orthorhombic Ra2TiTcO6 (Amm2, #38)
functional: r²SCAN+rVV10
density ρ: 8.55 g/cm3
energy above the convex hull of competing phases: 14 meV atom⁻¹
cohesive energy: 6.08 eV per atom

tetragonal MgTiCu2 (P4/mmm, #123)
functional: DFT (r2SCAN)
net spin moment: 0.1 μ_B/atom

tetragonal CsMn2P2 (I4/mmm, #139)
functional: r²SCAN+rVV10
net spin moment: 0.0 μ_B/atom

tetragonal Sc2O2(SO4) (P-4, #81)
functional: PBE0
heat of formation: -2.7 eV per atom

hexagonal ScPdIn (P-62m, #189)
functional: DFT (PBE)
heat of formation: -0.7 eV per atom

LiMn4AsTe3 (Pmmn)
functional: r²SCAN+rVV10
density ρ: 4.93 g/cm3
energy above the convex hull of competing phases: 83 meV atom⁻¹
cohesive energy: 3.44 eV per atom
electronic DOS g(EF): 0.37 per eV per atom

monoclinic K2RuBr6 (P2_1/c, #14)
functional: DFT (r2SCAN)
calculated bandgap: 0.3 eV

monoclinic CoRuSi2 (P2_1, #4)
functional: DFT (r2SCAN)
volume per atom: 12 A^3/atom

rhombohedral SnGeSe2 (R-3m, #166)
functional: DFT (PBE)
heat of formation: -0.3 eV per atom

tetragonal UMn2C (P4/nmm, #129)
functional: r²SCAN+rVV10
density ρ: 9.72 g/cm3
energy above the convex hull of competing phases: 203 meV atom⁻¹
cohesive energy: 5.12 eV per atom
electronic DOS g(EF): 0.67 per eV per atom

NaLaNiRuO6 (C2/c), element: Na
functional: r²SCAN+U
average binding energy of the Na atoms: 4.24 eV per atom
V_avg for 100% Na extraction: 4.24 V
relative volume increase over the lattice with all sodium extracted: 2.5 %
energy of the fully Na-extracted structure relative to competing phases: 139 meV atom⁻¹
largest strain induced by complete sodium deinsertion: 2.3 %

hexagonal SrCa (P-6m2, #187)
functional: DFT (PBE)
net spin moment: 0.0 μ_B/atom

cubic lithium fluoride (LiF) (Fm-3m, #225)
functional: DFT-LDA
net spin moment: 0.0 μ_B/atom

cubic TlSbO3 (I2_13, #199)
functional: hybrid DFT (HSE06)
calculated smallest direct band-gap energy Eg,dir: 3.36 eV

monoclinic Mn2Nb2O9 (C2/m, #12)
functional: r²SCAN+U
density ρ: 5.22 g/cm3
energy above the convex hull of competing phases: 51 meV atom⁻¹

monoclinic CsCu2Sc3Te6 (C2/m, #12)
functional: r²SCAN+rVV10
heat of formation: -1.1 eV per atom

tetragonal Na2Cr3Si2O8 (I4, #79)
functional: hybrid DFT (HSE06)
HSE06 band gap: 2.96 eV

orthorhombic Na2CuBP2 (Ibam, #72)
functional: hybrid DFT (HSE06)
calculated smallest direct band-gap energy Eg,dir: 1.42 eV

rhombohedral beryllium carbonate (BeCO3) (R3, #146)
functional: hybrid DFT (HSE06)
calculated smallest direct band-gap energy Eg,dir: 7.28 eV
density ρ: 1.77 g/cm3

rhombohedral scandium sesquioxide (Sc2O3) (R-3c, #167)
functional: DFT (PBE)
volume per atom: 12 A^3/atom
lab value: Sc2O3 (Ia-3): volume = 11.96 Å³/atom (diffraction)

orthorhombic calcium thiosilicate (Ca2SiS4) (Ama2, #40)
functional: hybrid DFT (HSE06)
calculated bandgap: 4.2 eV

Ra3Sm4O9 (R32)
functional: hybrid DFT (HSE06)
remark: 4f levels left out
calculated smallest direct band-gap energy Eg,dir: 4.19 eV

Li2WO4 (I-42d)
functional: DFT (r2SCAN)
volume per atom: 13 A^3/atom
lab value: Li2WO4 (C2/c): volume = 10.36 Å³/atom (diffraction)

ScNi2CuAu2 (Cm)
functional: DFT (r2SCAN)
shear modulus G: 63 GPa
Young's modulus of elasticity: 167 GPa

MgBe2Se3 (C2)
functional: hybrid DFT (HSE06)
calculated bandgap: 3.7 eV

orthorhombic K2AuSb (Cmcm, #63)
functional: DFT (PBE)
volume per atom: 35 A^3/atom

Cu2TeS3 (Cc)
functional: DFT (PBE)
density ρ: 4.69 g/cm3
energy above the convex hull of competing phases: 54 meV atom⁻¹
cohesive energy: 3.19 eV per atom

γ2-Mn5Al8
functional: DFT (r2SCAN)
density ρ: 4.39 g/cm3
energy above the convex hull of competing phases: 42 meV atom⁻¹
cohesive energy: 3.70 eV per atom
electronic DOS g(EF): 0.39 per eV per atom

YAg2In (Fm-3m)
functional: DFT (r2SCAN)
calculated bandgap: 0.0 eV

hexagonal Be3Ti2N4 (P6_3/mmc, #194)
functional: DFT (r2SCAN)
bulk modulus: 252 GPa

cubic RbBaSb (F-43m, #216)
functional: hybrid DFT (HSE06)
calculated smallest direct band-gap energy Eg,dir: 1.85 eV

monoclinic BaAs2 (C2/c, #15)
functional: r²SCAN+rVV10
volume per atom: 31 A^3/atom
lab value: BaAs2 (Pc): volume = 28.99 Å³/atom (diffraction)